Ru3Co3Ni in R3m was studied in MACE-MPA-0 (machine-learned potential) (remark: without LO-TO splitting), where its highest phonon wavenumber at q = 0 (without LO–TO splitting) equals 235 1/cm.
In<sub>2</sub>Te<sub>2</sub>S in R-3m, No. 166 was studied in PBE+D3(BJ) (remark: without LO-TO splitting), where its highest phonon wavenumber at q = 0 (without LO–TO splitting) equals 183 1/cm.
Within DFT-LDA, ZrCoBi in F-43m, No. 216 (-1.5% uniaxial strain along [110]) (remark: without LO-TO splitting) is found to have a highest phonon wavenumber at q = 0 (without LO–TO splitting) of 236 1/cm.
Within MACE-MPA-0 (machine-learned potential), K<sub>2</sub>OsCl<sub>4</sub>Br<sub>2</sub> in Imm2, No. 44 (remark: without LO-TO splitting) is found to have a highest phonon wavenumber at q = 0 (without LO–TO splitting) of 307 1/cm.
Within r2SCAN meta-GGA, LiGa3 in Pm-3m (remark: without LO-TO splitting) is found to have a highest phonon wavenumber at q = 0 (without LO–TO splitting) of 317 1/cm.
Ba<sub>2</sub>MnS<sub>3</sub> in P-6, No. 174 was studied in SevenNet-0 (machine-learned potential) (remark: doubtful: it relaxed to a cell whose proportions differ from the given one's by over 8%; without LO-TO splitting), where its highest phonon wavenumber at q = 0 (without LO–TO splitting) equals 383 1/cm.
ordered Ta<sub>0.5</sub>Nb<sub>0.5</sub>P in Imm2, No. 44 (+2% biaxial strain in the (100) plane) was studied in DFT (PBEsol) (remark: without LO-TO splitting), where its highest phonon wavenumber at q = 0 (without LO–TO splitting) equals 386 1/cm.
Within PET-MAD-S 1.6 (machine-learned potential), tetragonal WSi<sub>2</sub> (-2.4% biaxial strain in the (001) plane) (remark: without LO-TO splitting) is found to have a highest phonon wavenumber at q = 0 (without LO–TO splitting) of 460 1/cm. In experiments on WSi2 (I4/mmm), the highest zone-centre phonon is 450 cm⁻¹ (film, Raman scattering).
Within PET-OMat-S (machine-learned potential), a free-standing 2D crystal of MoS<sub>2</sub> (+1.2% biaxial strain in its plane) (remark: without LO-TO splitting) is found to have a highest phonon wavenumber at q = 0 (without LO–TO splitting) of 455 1/cm.
Within DFT-LDA, SiC<sub>3</sub> in P-4m2, No. 115 (remark: without LO-TO splitting) is found to have a highest phonon wavenumber at q = 0 (without LO–TO splitting) of 1062 1/cm.
Within MACE-MPA-0 (machine-learned potential), TlSbZr2O6 in Amm2 (remark: without LO-TO splitting) is found to have a highest phonon wavenumber at q = 0 (without LO–TO splitting) of 689 1/cm.
Hf<sub>3</sub>IrSi<sub>4</sub> in Pm, No. 6 was studied in PET-OMat-S (machine-learned potential) (remark: without LO-TO splitting), where its highest phonon wavenumber at q = 0 (without LO–TO splitting) equals 412 1/cm.